First-principles data

Compound, Space group, Case, Method, Remark, Result, measured
Pb4 S5 Sn1, "I4/m, no. 87", -, HISS+SOC, -, theoretical band gap 0.25 eV, "Pb0.8Sn0.2S (alloy, Pnma): band gap = 1.22 eV (295 K, diffuse reflectance)"
TiMoAl4, I-4m2, "neutral Al vacancy (next to 8 Al and 4 Mo), 48-atom cell", DFT-PBEsol, doubtful: it relaxed to a cell whose proportions differ from the given one's by over 8%, electronic density of states near the Fermi level (within about 0.4 eV) 0.630 states/eV per atom, -
Co1 Ni1 Si4, "Pmmn, no. 59", -, AM05, -, electronic density of states near the Fermi level (within about 0.4 eV) 0.199 states/eV per atom, -
Ir5 V1, "Cmmm, no. 65", "(100) surface, 5.7 Å thick film", DFT-r2SCAN, -, vacuum work function 5.16 eV, -